Simulation summary

Ni3Ag [C2/m] | HSE06 (remark: doubtful: the cell isn't fully relaxed) | net magnetic moment: 0.78 μB per atom
L12 FePd3 | r2SCAN | net magnetic moment: 1.10 μB per atom [measured: saturation moment per atom 1.09 μB (experimental moment per formula unit)]
tetragonal Ge2SiC [No. 115], uniaxial strain ∥ [110]: +2.25% | r2SCAN | calculated band gap: 0.00 eV
LaLuSi2O7 [C2] | r2SCAN | calculated smallest direct gap: 5.283 eV
rhombohedral Mo2GaC [No. 160] | r2SCAN+SOC | calculated band gap: 0.00 eV [measured: Mo2GaC (MAX phase, P63/mmc): band gap 0 eV (a metal, no gap)]
rhombohedral KTlI2 [No. 160], uniaxial strain ∥ [11-20]: +3% | WC (remark: without LO-TO splitting) | highest zone-center phonon frequency: 112 cm⁻¹
triclinic Si3GeN4O2 [No. 1] | MS1 | formation energy: -1.42 eV per atom
tetragonal TiPt5P [No. 123], under +1.5% shear between [110] and [001] | r2SCAN-L | density of states within about 0.2 eV of the Fermi level: 0.622 states/eV per atom | energy relative to the unstrained cell: 0.543 meV/atom | shear stress: 0.746 GPa
tetragonal Na2ScCl5 [No. 123] | LDA | calculated band gap: 3.03 eV
monoclinic Na2NiZnO4 [No. 10] | PBEsol | volume: 10.1 Å³ per atom
hexagonal LiPtGa [No. 194] | r2SCAN | density: 10.35 g/cm³ | mean distance to the nearest neighbour: 2.561 Å | lattice constant a: 4.369 Å | lattice constant c: 5.274 Å | mean distance from the Li site to its 14 nearest neighbours: 2.816 Å
hexagonal ReMo3Se8 [No. 187] | HSE06+D3(BJ) | lowest optical phonon at the zone centre (negative if imaginary): 24.20 cm⁻¹
monoclinic Na2Se5 [No. 12] | r2SCAN (remark: without LO-TO splitting) | highest zone-center phonon frequency: 260 cm⁻¹
trigonal Hf2TaSe3Te3 [No. 156], -1.5% (0001) biaxial strain | r2SCAN+D3(BJ) | density of states within about 0.2 eV of the Fermi level: 0.387 states/eV per atom | energy relative to the unstrained cell: 4.764 meV/atom | mean in-plane stress, positive in tension: -1.970 GPa
B2PSb [R3m] | r2SCAN | volume: 14.8 Å³ per atom
L21 TaNi2Al | BEEF-vdW | density of states within about 0.2 eV of the Fermi level: 0.591 states/eV per atom | mean Fermi velocity: 3.577 10⁵ m/s
α′-Ag3In [Pm-3m], +1% uniaxial strain along [111], other dimensions held | HISS | density of states within about 0.2 eV of the Fermi level: 0.235 states/eV per atom | mean Fermi velocity: 14.85 10⁵ m/s
cubic BaSrGe [No. 216], constrained to the BaSrSi lattice | HSE06 | calculated band gap: 0.56 eV
monoclinic V10AgAu [No. 12] | r2SCAN | volume: 13.9 Å³ per atom
rhombohedral Cd4ZnSe2Te3 [No. 160] | PBEsol | bulk modulus: 46 GPa
rhombohedral CsSbTe2 [No. 160] | PBEsol (remark: without LO-TO splitting) | highest zone-center phonon frequency: 151 cm⁻¹
tetragonal ScCuO2 [No. 113] | PBEsol | volume: 10.7 Å³ per atom [measured: ScCuO2 (P63/mmc): volume 12.77 Å³/atom (100 K, diffraction)]
monoclinic CuSn [No. 11] | r2SCAN (remark: without LO-TO splitting) | highest zone-center phonon frequency: 198 cm⁻¹
trigonal CdZn2S3 [No. 156], (11-20) in-plane biaxial strain of +2.4%, no out-of-plane cell relaxation | GLLB-SC | mean electron effective mass: 0.18 electron masses